DFT results

## Co3Pd (P-6m2), no spin
WC results
V/N: 11.3 Å3/atom

## monoclinic AgCuIn₆Ni₄ (P2/m), +2.4% uniaxial deformation along [100]
DFT (PBEsol) results
V/N: 18.0 Å3/atom

## trigonal Sc₂Sn₂Te₅ (P3̄m1)
vdW-DF2 results
V/N: 35.3 Å3/atom

## cubic BiCaNaO₆Ti (F4̄3m)
rMS-RPBEl results
V/N: 13.1 Å3/atom

## orthorhombic MgO₄Ti₂ (Cmcm), under biaxial strain of -3% in the (001) plane
r2SCAN meta-GGA results
V/N: 9.4 Å3/atom

## monoclinic GeIr (C2/m)
rVV10 results
V/N: 16.9 Å3/atom
measured: GeIr (Pnma): volume = 15.37 Å³/atom (diffraction)

## Ag2IrCl6 (R-3)
r²SCAN+D3(BJ)-ATM results
V/N: 22.6 Å3/atom

## cubic B₆Sr (Pm3̄m)
r2SCAN meta-GGA results
V/N: 10.5 Å3/atom

## A15 PdV₃
r²SCAN+D3(BJ) results
V/N: 13.4 Å3/atom
measured: volume = 13.96 Å³/atom (diffraction)

## tetragonal CaO₃Sn (I4/mcm)
SevenNet-0 (machine-learned potential) results
V/N: 13.0 Å3/atom
measured: CaO3Sn (Pm-3m): volume = 10.97 Å³/atom (diffraction)

## trigonal CaS₃Sn₂ (P3̄m1)
OFR2 results
V/N: 23.7 Å3/atom

## monoclinic CoPd₆ (C2/m)
r2SCAN meta-GGA results
V/N: 14.6 Å3/atom